First-principles data

Within DFT-PBEsol, GeTiO3 [P4mm] (remark: doubtful) is found to have a c lattice constant of 4.464 Å.

Within DFT-PBEsol, rhombohedral K2Br3 [R-3c] (remark: doubtful) is found to have a c lattice constant of 15.86 Å.

14H-silicon carbide (+0.75% (10-10) biaxial strain) was studied in DFT-PBE, where its c lattice constant equals 35.69 Å, its calculated density equals 3.132 g/cm^3, its average nearest-neighbor distance equals 1.898 Å, its shortest C–neighbor distance in the first coordination shell equals 1.897 Å, its longest center-to-vertex distance in the C coordination polyhedron equals 1.916 Å and its relative change in the (10-10) interplanar spacing equals -0.235 %. When unstrained SiC (6H, P63mc) is measured, the density is 3.211 g/cm³ (293 K). When unstrained SiC (P3m1) is measured, a = 3.08, c = 35.277 Å (diffraction).

tetragonal In3AsSb2 [I-4m2] (+0.75% (100) biaxial strain) was studied in DFT-PBEsol, where its c lattice constant equals 19.21 Å, its calculated density equals 5.599 g/cm^3, its average nearest-neighbor distance equals 2.750 Å, its shortest As–neighbor distance in the first coordination shell equals 2.687 Å, its longest center-to-vertex distance in the As coordination polyhedron equals 2.697 Å and its relative change in the (100) interplanar spacing equals -0.552 %.